1. Sr10Mn7Re8O44 in P-3: r²SCAN+U theoretical density 5.85 g/cm^3, ΔE vs. competing phases 38 meV per atom, D(E_F) 0.12 per eV per atom
2. BiSb(BO3)2 in P1: HSE06 calculated band gap 4.71 eV
3. Li2MnF4 in I4/mmm, no. 139: PBE E_form -2.62 eV per atom
4. AgI in P6_3/mmc, no. 194: r²SCAN+rVV10 E_form -0.24 eV per atom; vs lab value: AgI (iodargyrite, P63mc): formation enthalpy -14.91 kcal/mol (298 K)
5. SrRu2Si2 in I4/mmm, no. 139, no spin: r²SCAN compression modulus 79 GPa
6. elpasolite Cs2NaCeF6: r²SCAN+U calculated smallest direct gap 2.38 eV
7. LiBO2 in Pca2_1, no. 29: HSE06 calculated band gap 9.95 eV; vs lab value: LiBO2 (P21/c): optical gap 7.56 eV (vacuum-UV transmission cutoff)
8. Tl2MgTe2 in P-3m1, no. 164: r²SCAN+rVV10 atomic volume 31.8 Å3/atom
9. GdFe3NiB4 in Pmn2_1, no. 31: r²SCAN E_form -0.29 eV per atom
10. L12 Ni3Pd in Pm-3m: r²SCAN theoretical density 9.99 g/cm^3, ΔE vs. competing phases 43 meV per atom, E_coh per atom 4.48 eV per atom, D(E_F) 1.24 per eV per atom
11. LiAuI2 in P-42m, no. 111: r²SCAN+rVV10 E_form -0.67 eV per atom
12. Mn5O8 in C2/m, no. 12: r²SCAN theoretical density 5.00 g/cm^3, ΔE vs. competing phases -11 meV per atom, E_coh per atom 5.06 eV per atom; vs lab value: density 4.85 g/cm³ (monoclinic, 293 K)
13. Ra3Mn4O9 in P-6m2, no. 187: r²SCAN+U (remark: the magnetic order is undecided) net magnetic moment μ 0.38 μ_B/atom
14. TlC7F in P3, no. 143: HSE06 calculated band gap 0.15 eV
15. NaCu4Se4 in P6_3/mmc, no. 194: r²SCAN theoretical density 5.64 g/cm^3, E_coh per atom 3.36 eV per atom, D(E_F) 0.27 per eV per atom
16. USbO5 in Pmma, no. 51: PBE E_form -2.18 eV per atom